DFT results

## MgCuGe2O6 (C2/c)
r²SCAN+U results
field gradient Vzz (Cu): 25.0 ×10²¹ V/m²
field gradient's asymmetry (Cu): 0.15
quadrupole coupling size (Cu): 133 MHz
highest NQR line (Cu): 66.9 MHz
field gradient Vzz (Mg): -2.77 ×10²¹ V/m²
field gradient's asymmetry (Mg): 0.10

## HgIn2UI6 (P1)
r²SCAN+U results
mean Bader charge (Hg): -0.04 e
mean Bader charge (In): 0.67 e
mean Bader charge (U): 2.02 e
mean Bader charge (I): -0.55 e

## Zn8Mg3Ba3 (Immm)
DFT-r2SCAN results
states at the Fermi level: 0.47 per eV per atom

## C15H15Hf (P63/m)
r²SCAN+rVV10 results
mean Bader charge (Hf): 1.84 e
mean Bader charge (C): -0.19 e
mean Bader charge (H): 0.07 e

## AgHBr3 (P-1)
r²SCAN+rVV10 results
energy above hull: 41 meV/atom
cohesive energy: 2.24 eV/atom
density: 4.75 g/cm³

## CaY2Pd2 (P4/mbm)
DFT-r2SCAN results
states at the Fermi level: 0.88 per eV per atom

## CaB2F8 (C2/m)
DFT-r2SCAN results
hole density of states mass: 19 m_e
effective density of valence states at 300 K: 2.1e+21 per cm³
distance to the next valence band: 0.00 eV

## C11H7ClN4O (P-1)
r²SCAN+rVV10 results
bulk over shear modulus: 2.90
longitudinal sound speed: 3.63 km/s
transverse sound speed: 1.77 km/s
mean sound speed: 1.98 km/s
Debye temperature: 270 K
minimum lattice thermal conductivity: 0.83 W/(m K)

## ordered W0.75Mo0.25 (Immm)
DFT-r2SCAN results
states at the Fermi level per eV per atom of its element (W 5d): 0.32
states at the Fermi level per eV per atom of its element (Mo 4d): 0.41

## Sr5Si7 (P-62m)
DFT-r2SCAN results
resistivity times mean free path along worst axis: 296 ×10⁻¹⁶ Ω m²

## BiYbGeO5 (Pbca)
DFT-r2SCAN results
quadrupole coupling size (Ge): 18.2 MHz
highest NQR line (Ge): 2.87 MHz

## weberite InNiNa2F7
r²SCAN+U shifted to the HSE06 gap results
refractive index at long wavelengths: 1.46
electronic permittivity: 2.12
refractive index at 589 nm: 1.47
birefringence at long wavelengths: 0.002
birefringence at 589 nm: 0.002
Abbe number: 69

## La3As2 (P-3m1)
r²SCAN+rVV10 results
magnetic moment: 0.11 μB per atom

## Zn3Co2Hf3 (P-62m)
DFT-r2SCAN results
interband ε2 (0.5 eV): 98
interband ε2 (0.75 eV): 60
interband ε2 (1 eV): 38
interband ε2 (1.25 eV): 30
interband ε2 (1.5 eV): 22
interband ε2 (2 eV): 21

## Sn2AlNaF8 (P-1)
r²SCAN shifted to the HSE06 gap results
refractive index at 589 nm (at 14° from a): 1.60
refractive index at 589 nm (at 24° from b): 1.63
refractive index at 589 nm (nearly perpendicular to the ab plane): 1.66

## Ga2IrCa3 (Pnma)
DFT-r2SCAN results
mean Bader basin volume (Ca): 16.2 Å³
mean Bader basin volume (Ir): 34.1 Å³
mean Bader basin volume (Ga): 36.1 Å³

## C22H12N6NiS4 (P-1)
r²SCAN+rVV10 results
elastic constant (C44): 11.1 GPa
elastic constant (C55): 12.0 GPa
elastic constant (C66): 9.6 GPa
elastic constant (C14): 7.6 GPa
elastic constant (C15): 4.2 GPa
elastic constant (C16): -4.2 GPa

## Sm2Cu(SO4)2(TeO3)2 (P-1)
DFT-r2SCAN results
volume: 13.8 Å³ per atom
experimental value: volume = 13.80 Å³/atom (298 K, diffraction)

## Zr3PTe3 (P21/m)
r²SCAN+rVV10 results
elastic constant (C46): 1.8 GPa

## ScLiSiO4 (Pnma)
DFT-r2SCAN results
electron mass (along b): 2.2 m_e
electron mass (along a): 5.0 m_e
electron mass (along c): 7.8 m_e

## Ca4ZnIn2 (R-3m)
DFT-r2SCAN results
quadrupole coupling size (In): 31.1 MHz
highest NQR line (In): 5.18 MHz

## BiFeO4 (I41md)
r²SCAN+U results
electrons per atom (filled shells, Bi 6s): 1.0
band centre from the valence band top (filled shells, Bi 6s): -9.19 eV
electrons per atom (filled shells, Bi 6p): 1.1
band centre from the valence band top (filled shells, Bi 6p): -4.36 eV
electrons per atom (filled shells, Fe 3d): 5.6
band centre from the valence band top (filled shells, Fe 3d): -5.61 eV

## Ta2NbP (Cmcm)
DFT-r2SCAN results
electrons per atom (filled shells, Ta 5d): 4.1
band centre from the Fermi level (filled shells, Ta 5d): -2.74 eV
electrons per atom (filled shells, Nb 4d): 4.3
band centre from the Fermi level (filled shells, Nb 4d): -2.52 eV
electrons per atom (filled shells, P 3p): 3.5
band centre from the Fermi level (filled shells, P 3p): -5.49 eV

## RuSc2 (I4/mmm)
DFT-r2SCAN results
states at the Fermi level per eV per atom of its element (Sc 3d): 0.11
states at the Fermi level per eV per atom of its element (Ru 4d): 0.040